First-principles data

* Na2WO4 (Fd-3m): vdW-DF-cx atomic volume 13.8 Å^3/atom; vs measured: volume = 13.59 Å³/atom (298 K, diffraction)
* skutterudite cobalt triphosphide: HSE06 atomic volume 14.0 Å^3/atom; vs measured: volume = 14.33 Å³/atom (diffraction)
* Magnéli phase V₅O₉: r2SCAN+D4 atomic volume 9.9 Å^3/atom; vs measured: volume = 10.00 Å³/atom (diffraction)
* Tb4GaSbS9 (Aea2): BLYP atomic volume 24.1 Å^3/atom; vs measured: volume = 21.94 Å³/atom (293 K, diffraction)
* monoclinic ZrO2 (P21/c): PBEsol atomic volume 11.6 Å^3/atom; vs measured: volume = 11.70 Å³/atom (diffraction)
* wolframite indium orthotantalate (#13): RPBE atomic volume 12.8 Å^3/atom; vs measured: volume = 11.98 Å³/atom (diffraction)
* BaFeF₄ (#36): PBE atomic volume 15.8 Å^3/atom; vs measured: volume = 15.33 Å³/atom (diffraction)
* Ag₂MoI₄O₁₄ (#15): MS2 atomic volume 14.6 Å^3/atom; vs measured: volume = 14.80 Å³/atom (293 K, diffraction)
* CuCd(SeO₃)₂ (#14): BLYP (remark: it relaxed far from the starting structure) atomic volume 17.5 Å^3/atom; vs measured: volume = 14.13 Å³/atom (293 K, diffraction)
* LB4 (Li₂B₄O₇) (#110): BEEF-vdW atomic volume 9.6 Å^3/atom; vs measured: volume = 8.85 Å³/atom (diffraction)
* CuAu-type NbIr: RPBE atomic volume 16.3 Å^3/atom; vs measured: volume = 15.68 Å³/atom (diffraction)
* disodium metasilicate (Na₂SiO₃) (#36): revPBE+D3 atomic volume 12.8 Å^3/atom; vs measured: volume = 12.58 Å³/atom (diffraction)
* 2H-stannic sulfide: PBE atomic volume 27.6 Å^3/atom
* Sr₂YbNbO₆ (#14): r2SCAN+D4 atomic volume 13.7 Å^3/atom; vs measured: volume = 13.83 Å³/atom (295 K, diffraction)
* barium manganese arsenide (BaMn₂As₂) (#139): vdW-DF3-opt2 atomic volume 21.6 Å^3/atom
* RbPb₂Cl₅ (#14): r2SCANh atomic volume 28.6 Å^3/atom
* GaMo₄S₈ (#216): LAK atomic volume 18.9 Å^3/atom; vs measured: volume = 17.77 Å³/atom (diffraction)
* La₃CuO₂S₃ (#62): r2SCANh atomic volume 19.3 Å^3/atom; vs measured: volume = 19.20 Å³/atom (diffraction)
* Ba3V2O8 (R-3m): HSE06 atomic volume 15.9 Å^3/atom; vs measured: volume = 15.79 Å³/atom (diffraction)
* sodium bromate (NaBrO₃) (#198): AM05 atomic volume 15.6 Å^3/atom; vs measured: volume = 15.09 Å³/atom (diffraction)
* h-yttrium manganate (#185): PBE atomic volume 12.6 Å^3/atom; vs measured: volume = 12.52 Å³/atom (200 K, diffraction)
* β-HfB₂O₅: rVV10 atomic volume 8.8 Å^3/atom
* orthoferrite YFO: PBE+D3 atomic volume 11.2 Å^3/atom; vs measured: volume = 11.19 Å³/atom (diffraction)
* EuSe2 (I4/mcm): B3LYP atomic volume 28.6 Å^3/atom